r²SCAN predicts that VCr3B4 (Cm) has a volume of 8.4 Å3/atom.
r2SCAN+rVV10 gives TlBi(PO₄)₂ (#6) a volume of 12.5 Å3/atom.
r²SCAN gives Ca4PtO6 (R-3c) a volume of 12.8 Å3/atom. As measured, it has a volume of 12.87 Å³/atom (296 K, diffraction).
optB86b-vdW predicts that PtTeIBr (#11) has a volume of 27.6 Å3/atom.
LDA gives Ti₅CuSn₃ intermetallic (#193) a volume of 16.8 Å3/atom.
r²SCAN predicts that double perovskite Ba₂ScTaO₆ has a volume of 14.0 Å3/atom.
r²SCAN predicts that YAlO3 (R-3c) has a volume of 10.1 Å3/atom. Experimentally, YAlO3 (P63/mmc) has a volume of 12.34 Å³/atom (diffraction).
r²SCAN gives K₂SiSe₃ (#12) a volume of 31.1 Å3/atom.
r²SCAN predicts that Pr2Co2B2Br (I4/mmm) has a volume of 17.2 Å3/atom.
r²SCAN gives the barium calcium magnesium germanide BaCaMgGe₂ (#38) a volume of 27.4 Å3/atom.
r²SCAN predicts that NaLiB4O7 (Fdd2) has a volume of 9.2 Å3/atom.
r²SCAN gives the cesium beryllium titanium oxide Cs₂BeTiO₄ (#216) a volume of 16.3 Å3/atom.
PBE gives the lanthanum iridium boride LaIr₂B₂ (#70) a volume of 15.5 Å3/atom.
r²SCAN predicts that SmPd₂Au₃ intermetallic (#191) has a volume of 19.4 Å3/atom.
r2SCAN+rVV10 predicts that CsFe(CN)₃ (#225) has a volume of 15.3 Å3/atom.
r2SCAN+rVV10 predicts that the barium aluminum actinium telluride BaAlAc₃Te₃ (#221) has a volume of 38.6 Å3/atom.
r²SCAN predicts that Ge₃SiO₈ (#154) has a volume of 13.3 Å3/atom.
r²SCAN predicts that the thallium cobalt sulfide TlCo₂S₂ (#139) (non-spin-polarized) has a volume of 17.7 Å3/atom. Experiment gives TlCo2S2 (I4/mmm) a volume of 18.13 Å³/atom (diffraction).
r²SCAN gives the barium gold silicide BaAuSi (#198) a volume of 26.5 Å3/atom.
r²SCAN predicts that Ni₂RuZnGa₂ intermetallic (#123) has a volume of 12.4 Å3/atom.
PBEsol predicts that the thorium ruthenium palladium antimonide Th₂RuPdSb₄ (#115) has a volume of 23.5 Å3/atom.
r2SCAN+rVV10 gives the strontium calcium beryllium arsenide SrCaBe₄As₄ (#164) a volume of 18.2 Å3/atom.
r²SCAN gives the tantalum platinum silicide TaPtSi (#62) a volume of 15.1 Å3/atom.
r²SCAN gives sodium indium tungstate (#13) a volume of 12.3 Å3/atom. Experiment gives it a volume of 12.27 Å³/atom (diffraction).
PBE gives hcp yttrium a volume of 32.9 Å3/atom. In the lab, it shows a volume of 33.18 Å³/atom (diffraction).
r²SCAN predicts that δ-aluminum oxyhydroxide (#31) has a volume of 7.0 Å3/atom. Experimentally, it has a volume of 7.05 Å³/atom (diffraction).
r²SCAN predicts that cadmium metaarsenate (#162) has a volume of 11.1 Å3/atom. In experiments on it, the volume is 10.91 Å³/atom (293 K, diffraction).
r²SCAN gives Ru₂AuAl₃ intermetallic (#164) a volume of 13.8 Å3/atom.
r²SCAN gives Th2Sb2N (P-3m1) a volume of 27.3 Å3/atom.
r²SCAN gives L21 Cu₂ZrAl a volume of 14.9 Å3/atom.
r²SCAN gives TiCuGe2 (P4/nmm) a volume of 14.9 Å3/atom.
r2SCAN+rVV10 gives cesium tin chloride (#160) a volume of 34.0 Å3/atom. In experiments on CsSnCl3 (Pm-3m), the volume is 33.35 Å³/atom (diffraction).